Calculated properties

Calculations on Fe1 Gd1 Pt1 (Imma) (ε<sub>biax</sub> = +1.2% in the (001) plane) with GGA-PBE yield a lattice constant a of 5.148 Å, a lattice constant b of 5.638 Å, a lattice constant c of 7.496 Å, a density of 12.46 g/cm³, a mean distance to the nearest neighbour of 2.768 Å and a shortest distance from Gd to its first shell of neighbours of 3.056 Å. With GGA-PBEsol, we obtain for K2 Li8 Nb1 O10 Ta1 (P1) a lattice constant a of 5.773 Å, a lattice constant b of 5.890 Å, a lattice constant c of 8.160 Å, a density of 3.966 g/cm³ and a mean distance to the nearest neighbour of 1.986 Å. With GGA-PBEsol, we obtain for Cd2 S1 Se1 (R3m) (ε<sub>biax</sub> = -2% in the (0001) plane) a lattice constant a of 4.128 Å, a lattice constant c of 21.05 Å, a density of 5.386 g/cm³, a mean distance to the nearest neighbour of 2.538 Å, a shortest distance from Cd to its first shell of neighbours of 2.512 Å and a longest distance from Cd to its first shell of neighbours of 2.626 Å. With GGA-PBE, we obtain for Nb1 O5 Ta1 (Pmc2<sub>1</sub>) a lattice constant a of 3.592 Å, a lattice constant b of 5.728 Å, a lattice constant c of 12.08 Å, a density of 4.728 g/cm³ and a mean distance to the nearest neighbour of 1.865 Å. With GGA-PBEsol, we obtain for Ag2 H2 Pt1 (Immm) (under uniaxial strain of +0.75% in the [010] direction) a lattice constant a of 2.881 Å, a lattice constant b of 3.833 Å, a lattice constant c of 10.32 Å, a density of 12.03 g/cm³, a mean distance to the nearest neighbour of 1.777 Å and a shortest distance from Pt to its first shell of neighbours of 1.680 Å. Calculations on Pd2Se3S (Pc) with rev-vdW-DF2 yield a lattice constant a of 5.877 Å, a lattice constant b of 7.267 Å, a lattice constant c of 5.794 Å, a density of 6.467 g/cm³, a mean distance to the nearest neighbour of 2.359 Å and a β of the conventional cell of 90.30 °. With GGA-PBEsol, we obtain for Pd2 Sn2 Ti1 Zr1 (P-4m2) (P = 2 GPa) a lattice constant a of 4.379 Å, a lattice constant c of 6.194 Å, a density of 8.241 g/cm³, a mean distance to the nearest neighbour of 2.673 Å, a shortest distance from Zr to its first shell of neighbours of 2.708 Å and a longest distance from Zr to its first shell of neighbours of 2.708 Å. Calculations on Fe1 Ni1 P6 (C2/m) with GGA-PBE yield a lattice constant a of 10.97 Å, a lattice constant b of 7.764 Å, a lattice constant c of 7.753 Å and a β of the conventional cell of 134.9 °. With GGA-PBEsol, we obtain for Hf1 O6 Si2 (C222) (P = 2 GPa) a lattice constant a of 5.156 Å, a lattice constant b of 9.748 Å, a lattice constant c of 5.957 Å, a density of 3.668 g/cm³, a mean distance to the nearest neighbour of 1.650 Å and a mean distance from the Hf site to its 4 nearest neighbours of 1.920 Å. With GGA-PBEsol, we obtain for Cd1 In4 Mg1 O8 (F-43m) a lattice constant a of 9.089 Å, a density of 6.405 g/cm³ and a mean distance to the nearest neighbour of 2.134 Å. Calculations on Ba2SrZr2SnO9 (P3m1) (+2% biaxial strain in the (0001) plane) with GGA-PBE yield a lattice constant a of 6.055 Å, a lattice constant c of 7.165 Å, a density of 5.893 g/cm³, a mean distance to the nearest neighbour of 2.277 Å, a shortest distance from Sr to its first shell of neighbours of 2.903 Å and a longest distance from Sr to its first shell of neighbours of 3.028 Å. Calculations on TaWS4 (P-6m2) with PBE+D3(BJ) yield a lattice constant a of 3.228 Å, a lattice constant c of 12.03 Å, a density of 7.544 g/cm³ and a mean distance to the nearest neighbour of 2.436 Å. Calculations on PtPb (P63/mmc) with GGA-PBEsol yield a lattice constant a of 4.304 Å, a lattice constant c of 5.470 Å, a density of 15.22 g/cm³ and a mean distance to the nearest neighbour of 2.786 Å. Experiment gives it a = 4.25, c = 5.46 Å (NiAs type (B8)). With GGA-PBEsol, we obtain for Al2 Ge3 N8 Zn3 (Pm) (under uniaxial strain of -0.8% in the [100] direction) a lattice constant a of 5.525 Å, a lattice constant b of 3.177 Å, a lattice constant c of 10.43 Å, a density of 5.260 g/cm³, a mean distance to the nearest neighbour of 1.852 Å and a shortest distance from Ge to its first shell of neighbours of 1.766 Å. Calculations on Cr1 N3 Nb1 Zr1 (Imm2) with GGA-PBEsol yield a lattice constant a of 3.074 Å, a lattice constant b of 4.397 Å, a lattice constant c of 9.183 Å, a density of 7.441 g/cm³, a mean distance to the nearest neighbour of 2.119 Å and a shortest distance from Nb to its first shell of neighbours of 2.133 Å. With GGA-PBEsol, we obtain for C1 Ge1 Si1 Sn1 (Pmm2) a lattice constant a of 3.145 Å, a lattice constant b of 4.048 Å, a lattice constant c of 5.639 Å, a density of 5.353 g/cm³ and a mean distance to the nearest neighbour of 2.107 Å. Calculations on ZnZrO<sub>3</sub> (zinc zirconate) (R3c) with GGA-PBEsol yield a lattice constant a of 5.289 Å, a lattice constant c of 14.34 Å, a density of 5.870 g/cm³ and a mean distance to the nearest neighbour of 2.008 Å. With DFT-LDA, we obtain for Co1 Ni1 Ru1 Si6 (P3m1) (ε<sub>biax</sub> = +0.75% in the (0001) plane) a lattice constant a of 3.824 Å, a lattice constant c of 9.407 Å, a density of 5.398 g/cm³, a mean distance to the nearest neighbour of 2.305 Å, a shortest distance from Ru to its first shell of neighbours of 2.367 Å and a longest distance from Ru to its first shell of neighbours of 2.473 Å. With GGA-PBE, we obtain for Al1 Ga1 In1 P3 (P3m1) a lattice constant a of 3.998 Å, a lattice constant c of 9.811 Å, a density of 3.722 g/cm³ and a mean distance to the nearest neighbour of 2.407 Å. Calculations on Nb1 O10 Ta3 (Pm) (ε<sub>biax</sub> = -2.4% in the (001) plane) with GGA-PBEsol yield a lattice constant a of 6.631 Å, a lattice constant b of 3.769 Å, a lattice constant c of 7.741 Å, a density of 6.990 g/cm³, a mean distance to the nearest neighbour of 1.904 Å and a shortest distance from O to its first shell of neighbours of 1.848 Å. Calculations on F6 K1 Na1 Zn2 (Fm-3m) (P = 9 GPa) with GGA-PBE yield a lattice constant a of 7.914 Å, a density of 4.112 g/cm³, a mean distance to the nearest neighbour of 2.142 Å, a shortest distance from K to its first shell of neighbours of 2.798 Å, a longest distance from K to its first shell of neighbours of 2.798 Å and a change in volume of -9.332 %. With rev-vdW-DF2, we obtain for Ge2As2Te5 (P-3m1) (-2.4% biaxial strain in the (0001) plane) a lattice constant a of 4.053 Å, a lattice constant c of 17.11 Å, a density of 6.366 g/cm³, a mean distance to the nearest neighbour of 2.888 Å, a shortest distance from Te to its first shell of neighbours of 2.830 Å and a longest distance from Te to its first shell of neighbours of 3.008 Å. In the lab, unstrained Ge2As2Te5 (trigonal, P-3m1) shows a = 4.084, c = 17.01 Å and a density of 6.3 g/cm³ (X-ray density). Calculations on Cd1 Pb1 Te2 (P3m1) (P = 2 GPa) with DFT-LDA yield a lattice constant a of 4.397 Å, a lattice constant c of 8.515 Å, a density of 6.694 g/cm³, a mean distance to the nearest neighbour of 2.791 Å, a shortest distance from Te to its first shell of neighbours of 2.708 Å and a longest distance from Te to its first shell of neighbours of 2.981 Å. Calculations on Hf3 S6 Se4 Ta2 (P3m1) (ε<sub>biax</sub> = -1.2% in the (0001) plane) with PBE+D3(BJ) yield a lattice constant a of 3.501 Å, a lattice constant c of 29.56 Å, a density of 7.439 g/cm³, a mean distance to the nearest neighbour of 2.537 Å, a shortest distance from S to its first shell of neighbours of 2.489 Å and a longest distance from S to its first shell of neighbours of 2.508 Å. With GGA-PBE, we obtain for Ag1 Al6 Co2 (P4/mmm) (P = 4 GPa) a lattice constant a of 4.124 Å, a lattice constant c of 8.351 Å, a density of 4.532 g/cm³, a mean distance to the nearest neighbour of 2.444 Å and a mean distance from the Ag site to its 10 nearest neighbours of 2.646 Å. With r²SCAN, we obtain for Ca1 Si1 Sr1 (Pnma) (ε<sub>biax</sub> = +1% in the (001) plane) a lattice constant a of 8.181 Å, a lattice constant b of 4.988 Å, a lattice constant c of 9.033 Å, a density of 2.807 g/cm³, a mean distance to the nearest neighbour of 3.118 Å and a shortest distance from Sr to its first shell of neighbours of 3.258 Å. Experiment gives Ca1 Si1 Sr1 (Pnma) a = 8.108, b = 4.944, c = 9.17 Å (single crystal, single-crystal X-ray diffraction, on the paper's own axes). Calculations on Mo1 Ru1 V2 (Fm-3m) (P = 4.5 GPa) with r²SCAN yield a lattice constant a of 6.012 Å, a density of 9.137 g/cm³, a mean distance to the nearest neighbour of 2.603 Å, a shortest distance from Ru to its first shell of neighbours of 2.603 Å, a longest distance from Ru to its first shell of neighbours of 2.603 Å and a change in volume of -1.673 %. With PBE+U, we obtain for Ba1 Mg2 O8 V2 (R-3) a lattice constant a of 5.136 Å and a lattice constant c of 22.89 Å. Calculations on Hf1 O2 Pb1 S1 (P4/mmm) with GGA-PBE yield a lattice constant a of 4.128 Å, a lattice constant c of 5.197 Å, a density of 8.433 g/cm³ and a mean distance to the nearest neighbour of 2.342 Å. Calculations on 4H-copper with DFT-LDA yield a lattice constant a of 2.489 Å, a lattice constant c of 8.121 Å, a density of 9.686 g/cm³ and a mean distance to the nearest neighbour of 2.487 Å. Experimentally, Cu (fcc, Fm-3m) has a density of 8.9 g/cm³. Calculations on hcp lithium (P6<sub>3</sub>/mmc) with GGA-PBE yield a lattice constant a of 3.055 Å, a lattice constant c of 4.976 Å, a density of 0.573 g/cm³, a mean distance to the nearest neighbour of 3.050 Å, a shortest distance from Li to its first shell of neighbours of 3.050 Å and a longest distance from Li to its first shell of neighbours of 3.055 Å. As measured, Li (P63/mmc) has a = 3.111 Å (alpha, hcp (Mg type), below 72 K) and a density of 0.544 g/cm³ (hcp, 78 K, X-ray diffraction). Calculations on Co2 Fe15 Gd2 (R-3m) with PBE+U yield a lattice constant a of 8.478 Å and a lattice constant c of 12.45 Å.